First-principles data

NiPdPtFe (Pmm2), biaxial ε_∥ = +3.6%, (001) plane
functional: revPBE
density of states within about 0.4 eV of the Fermi level: 0.955 states/eV per atom
spin polarisation near the Fermi level: -55.87 %
largest spin moment on one atom: 3.279 μB

Zr2PbSrO6 (Pmm2)
functional: DFT-LDA
remark: doubtful: it includes the strain energy of another functional's geometry
formation energy: -3.32 eV/atom

wurtzite GaP (P63mc)
functional: PBE+D4
energy relative to the zinc blende structure: 11.96 meV/atom

AuVOSe (Pmm2)
functional: r2SCAN meta-GGA
computed band gap: 0.00 eV

Al2GaInN4 (Cm), biaxial ε_∥ = +0.8%, (001) plane
functional: DFT (PBE)
longest distance from Al to its first shell of neighbours: 1.989 Å
strain normal to the (001) plane: -0.610 %

Mg3CTe (Pm-3m), biaxial ε_∥ = -0.8%, (001) plane
functional: PBEsol+D3(BJ)
energy relative to the unstrained cell: 1.181 meV/atom
mean in-plane stress, positive in tension: -1.394 GPa

MgGeO2 (P4/nmm)
functional: rev-vdW-DF2
volume: 15.4 Å³/atom

AlCsSeTe (Fmmm), under uniaxial strain of -1.5% in the [010] direction
functional: DFT (PBE)
volume: 35.4 Å³/atom

1T-PtTe2, under 3 GPa pressure
functional: PBE+D3(BJ)
density of states within about 0.2 eV of the Fermi level: 0.416 states/eV per atom
Drude plasma energy (mean over directions): 5.276 eV
Drude plasma energy (in the basal plane): 5.555 eV
resistivity times mean free path, ρλ (mean over directions): 14.70 10⁻¹⁶ Ω m²
resistivity times mean free path, ρλ (in the basal plane): 13.70 10⁻¹⁶ Ω m²
resistivity times mean free path, ρλ (along c): 17.21 10⁻¹⁶ Ω m²
experimental value: PtTe2 (P-3m1): plasma energy = 3.43 eV (in the basal plane, at 10 K, from infrared reflectivity, on a single crystal); PtTe2 (P-3m1) at ambient pressure: plasma energy = 3.43 eV (in the basal plane, 10 K, Drude-Lorentz fit to infrared conductivity)

GaAlBa (P-6m2)
functional: PET-MAD-S 1.6 (machine-learned potential)
volume: 29.7 Å³/atom

CuRb4PBr3 (P-6m2), under 1 GPa pressure
functional: RPBE
magnetic moment: 0.00 μB/atom

SrTiO3 (Amm2), +1.6% uniaxial strain along [100], other dimensions held
functional: r2SCAN meta-GGA
remark: without LO-TO splitting
highest zone-center phonon: 543 cm-1
experimental value: unstrained SrTiO3 (cubic perovskite, Pm-3m): highest zone-centre phonon = 546 cm⁻¹ (earlier experimental reports)

ZnAl2Se4 (C2)
functional: PET-OMAD-S (machine-learned potential)
volume: 23.5 Å³/atom
experimental value: ZnAl2Se4 (I-4): volume = 23.58 Å³/atom (diffraction)

tetragonal BaO2 (I4/mmm), +1% uniaxial strain along [100]
functional: WC
computed smallest direct gap: 2.013 eV

CdRb2SeSO6 (R-3m), ordered R-3m structure with 100% unlike-atom pairs
functional: MACE-MPA-0+D3(BJ) (machine-learned potential)
volume: 17.0 Å³/atom

Ru6MgAs2P2 (Amm2), biaxial ε_∥ = +2%, (001) plane
functional: DFT (PBE)
density of states within about 0.4 eV of the Fermi level: 0.646 states/eV per atom
energy relative to the unstrained cell: 10.65 meV/atom
mean in-plane stress, positive in tension: 5.896 GPa